| compound | space group | case | theory | calculated smallest valence-to-conduction band gap at the same k-point [eV] | experiment |
|---|---|---|---|---|---|
| NaCl-type strontium monoxide | - | - | WC | 3.285 | smallest direct gap 5.79 eV (NaCl type, single crystal, 2 K, direct gap at X point) |
| In7P6Sb | R3m | - | HISS | 0.363 | - |
| ordered Cs0.5K0.5LiO | Cm | on the lattice of CsKIn2O2 | r²SCAN+D3(BJ) | 1.477 | - |
| VCoSi | F-43m | - | DD-RSH-CAM | 1.607 | - |
| zinc-blende gallium(III) antimonide | - | -1.5% biaxial strain in the (110) plane | DFT-LDA | 0.207 | unstrained GaSb (F-43m): band gap 0.8 eV (80 K, optical absorption edge) |
| CdTl4P4S | R3m | at 0.5 GPa | HISS | 0.272 | - |
| Li2SiSSe2 | Imm2 | on the lattice of Li2GeSSe2 | LC-ωPBE | 6.269 | - |
| NaZn2GaO4 | I-42m | -1% biaxial strain in the (110) plane | HSE | 3.362 | - |
| AlB3N4 | Cm | - | vdW-DF-C09 | 2.841 | - |
| tetragonal strontium hafnium oxide | - | +3% biaxial strain in the (100) plane | GGA-PBEsol | 3.658 | SrHfO3 (Pnma): band gap 6.1 eV (film, spectroscopic ellipsometry) |
| KTe | Pbam | on the lattice of RbTe | HSE | 1.546 | - |
| ditin trioxide | C2/m | +1% biaxial strain in the (001) plane | GW (G0W0 from PBEsol) | 3.029 | - |